Simulation summary

We ran rVV10+U on CoAsO4 (space group C2/m) and found that its calculated band gap is 2.37 eV.
We ran r²SCAN on a thin film exposing the (110) face of intermetallic MgScAu<sub>2</sub> (approximately 9 Å thick, with Zn on the outermost Au sites) and found that its calculated band gap is 0.00 eV.
When a (100) slab of barium strontium magnesium arsenide BaSrMgAs<sub>2</sub> (space group Cmc2<sub>1</sub>, no. 36) (4.5-Å-thick slab) is calculated with r²SCAN, the calculated band gap is 1.25 eV.
When a (11-20) slab of rubidium yttrium scandium sulfide Rb<sub>2</sub>YScS<sub>4</sub> (space group P-3m1, no. 164) (7.8-Å-thick slab) is calculated with HISS, the calculated band gap is 3.79 eV.
When the (11-20) surface of Ta2NbWC3 (space group R3m) (7.7 Å film) is calculated with optPBE-vdW, the calculated band gap is 0.00 eV.
We ran HISS on a thin film exposing the (100) face of barium silver copper antimonide BaAgCuSb<sub>2</sub> (film thickness ~7 Å, plane indexed on the ordered lattice, Au replacing the outermost Cu atoms) and found that its calculated band gap is 0.00 eV.
When intermetallic CaMgIn (space group P-62m, no. 189) is calculated with HSE06, the calculated band gap is 0.00 eV.
When Pt<sub>5</sub>SbSi (space group P4/mmm, no. 123) is calculated with HSE06, the calculated band gap is 0.00 eV.
We ran PBEsol+DMFT on a (010) slab of manganese zirconium tungsten oxide Mn<sub>2</sub>ZrWO<sub>8</sub> (space group Cmmm, no. 65) (3.5-Å-thick slab) (remark: not the ground state) and found that its calculated band gap is 2.85 eV.
When the (11-20) surface of KInSbH (space group R3m) (9.1 Å film) is calculated with HSE06, the calculated band gap is 1.72 eV.
When the (101) surface of Ta5Mo4Ni (space group P4/mmm) (9.4 Å film) is calculated with r²SCAN, the calculated band gap is 0.00 eV.
We ran HSE06 on a (11-20) film of NbRuCo (about 8 Å thick, with Ni for the outermost Co) and found that its calculated band gap is 0.00 eV.
When the (110) surface of SrMg4 (space group I4/m) (5.1 Å film) is calculated with r2SCAN+SOC, the calculated band gap is 0.00 eV.
When LaIr2SnSb (space group P4/nmm) is calculated with HISS+SOC, the calculated band gap is 0.00 eV.
When a (10-10) slab of silver selenide Ag<sub>5</sub>Se (space group P-62m, no. 189) (13.1-Å-thick slab) is calculated with HISS, the calculated band gap is 0.00 eV.
We ran rSCAN on the sodium lithium tin oxide Na<sub>2</sub>Li<sub>2</sub>SnO<sub>4</sub> (space group P-1, no. 2) and found that its calculated band gap is 2.76 eV.
When the hafnium indium gallium nitride Hf<sub>6</sub>InGaN (space group P3m1, no. 156) is calculated with HSE06, the calculated band gap is 0.00 eV.
When a (11-20) slab of barium strontium rhodium germanide BaSrRhGe (space group R3m, no. 160) (4.3-Å-thick slab) is calculated with mBEEF, the calculated band gap is 0.00 eV.
When Ta<sub>2</sub>MoGe<sub>2</sub>Si<sub>4</sub> (space group C2, no. 5) is calculated with LDA, the calculated band gap is 0.00 eV.
When the (110) surface of PtAu4Cu5 (space group P4/mmm) (7.9 Å film) is calculated with HSE06, the calculated band gap is 0.00 eV.
When BaMo2WSe3 (space group P21/m) is calculated with PBEsol, the calculated band gap is 0.00 eV.
When the titanium iridium germanide TiIrGe (space group Pnma, no. 62) is calculated with MS0, the calculated band gap is 0.00 eV. As measured, it has a band gap of 0 eV (a metal, no gap).
We ran HSE06 on the (001) intermetallic RhAu<sub>8</sub> surface (space group I4/mmm, no. 139) (4.1-Å-thick slab) and found that its calculated band gap is 0.00 eV.
We ran HSE06+D3(BJ) on Nb<sub>4</sub>SeS<sub>7</sub> (space group P3m1, no. 156) and found that its calculated band gap is 0.00 eV.
When Hf2NbSnS8 (space group P2/m) is calculated with PBEsol+DMFT, the calculated band gap is 0.00 eV.
We ran HSEsol on the (110) Hf<sub>2</sub>Ti<sub>3</sub>CN<sub>4</sub> surface (space group I4mm, no. 107) (4.4-Å-thick slab) and found that its calculated band gap is 0.00 eV.
When the (100) surface of Sn2Te5 (space group C2/m) (5.8 Å film) is calculated with LDA, the calculated band gap is 1.01 eV.
When a 2D form of FeMoO₄Cl (space group P4/nmm, tetragonal) (1 layer) is calculated with PBEsol+DMFT (remark: not the ground state), the calculated band gap is 2.73 eV.
When the (001) surface of Cr3Mn4 (space group I4/mmm) (9.7 Å film) is calculated with v2-sregTM, the calculated band gap is 0.00 eV.
When Ba<sub>3</sub>FeTaNbO<sub>9</sub> (space group P3m1, no. 156) is calculated with r²SCAN, the calculated band gap is 0.00 eV.
We ran PBEsol on a (0001) film of Pt2In3 (about 11 Å thick) and found that its calculated band gap is 0.00 eV.
When the (11-20) surface of Sn2GeSe3 (space group P3m1) (4.1 Å film) is calculated with HSE06, the calculated band gap is 1.60 eV.